Calculated properties

DFT (LDA) run on rhombohedral Hf₃SSe₅ in R3, rhombohedral, nanosheet, thickness 1 layer finished: ionisation energy = 5.87 eV
DFT (LDA) run on hexagonal lanthanum oxysulphide(101̄1) slab in P3̄m1, trigonal, film thickness 12.4 Å finished: ionisation energy = 5.01 eV
DFT-PBE run on CdZnTe2 in R3m, (11-20) surface, 6.8 Å film finished: ionisation energy = 5.27 eV
HSE06@PBE run on aluminium oxide, (100)-cut slab, approx. thickness 12 Å, In instead of the outermost Al finished: ionisation energy = 7.74 eV
DFT-HSE06 run on tetragonal ordered PbS₀.₅Se₀.₅(100) slab in P4/nmm, tetragonal, film thickness 6.4 Å finished: ionisation energy = 4.71 eV
MS2 run on zinc-blende gallium monoarsenide(110) slab, film thickness 10.0 Å finished: ionisation energy = 5.11 eV [lab value: ionisation energy = 5.47 eV ((110) face)]
DFT-PBE run on ordered SnSe₀.₅S₁.₅, neutral Sn-on-Se antisite defect in a sheet, simulation box of 36 atoms (remark: doubtful) finished: ionisation energy = 5.56 eV
DFT-PBEsol run on orthorhombic diindium pentatelluride in Cmc2₁, orthorhombic, nanosheet, thickness 1 layer finished: ionisation energy = 5.00 eV
DFT (LDA) run on hexagonal lead dibromide in P6₃mc, hexagonal, nanosheet, 3-layer slab (remark: doubtful) finished: ionisation energy = 7.09 eV
DFT-PBE run on monoclinic scandium orthoaluminate(001) slab in C2/m, monoclinic, film thickness 11.5 Å finished: ionisation energy = 6.45 eV
HSE06@PBE run on GaAlSe3 in Cm, (010) surface, 3.8 Å film finished: ionisation energy = 5.75 eV
PBEsol+D3(BJ) run on Al₄TeSeSO, nanosheet (remark: doubtful) finished: ionisation energy = 4.62 eV
DFT (LDA) run on cubic ruthenium diselenide(001) slab, film thickness 11.9 Å finished: ionisation energy = 5.23 eV
DFT-PBEsol run on trigonal ordered Sn₀.₇₅Si₀.₂₅(112̄0) slab in P3m1, trigonal, H-capped slab of thickness 4.4 Å finished: ionisation energy = 5.34 eV
DFT-PBE run on t-hafnium dioxide(100) slab, film thickness 5.4 Å finished: ionisation energy = 4.81 eV
DFT-HSE06 run on trigonal Nb₃VC₂(112̄0) slab in P3m1, trigonal, film thickness 6.2 Å (remark: doubtful: the step to a band edge, which was taken from another method's bands, may not hold here) finished: ionisation energy = 3.41 eV
DFT-PBEsol run on In₃Al₂GaSe₆, nanosheet (remark: doubtful) finished: ionisation energy = 5.93 eV
revTPSS run on BiAsSeTe2, sheet (remark: doubtful) finished: ionisation energy = 5.60 eV
DFT (LDA) run on orthorhombic ordered Sn₀.₅Ge₀.₅S in Pmc2₁, orthorhombic, nanosheet, 3-layer slab (remark: doubtful) finished: ionisation energy = 5.22 eV
DFT-PBEsol run on ecandrewsite (zinc metatitanate), (0001) surface, film thickness 18.4 Å finished: ionisation energy = 6.45 eV
DFT-PBE run on wurtzite indium monoarsenide(112̄0) slab, film thickness 6.4 Å finished: ionisation energy = 5.15 eV [lab value: InAs (F-43m): ionisation energy = 5.42 eV]
AM05 run on Sc2In2AlN5 in Imm2, (010) surface, 9.1 Å film finished: ionisation energy = 3.93 eV
rev-vdW-DF2 run on ordered Sn₀.₅Ge₀.₅Se₀.₂₅S₀.₇₅, nanosheet (remark: doubtful) finished: ionisation energy = 4.98 eV
DFT-PBE run on trigonal BaCd₂CTe(112̄0) slab in P3m1, trigonal, film thickness 6.6 Å finished: ionisation energy = 4.15 eV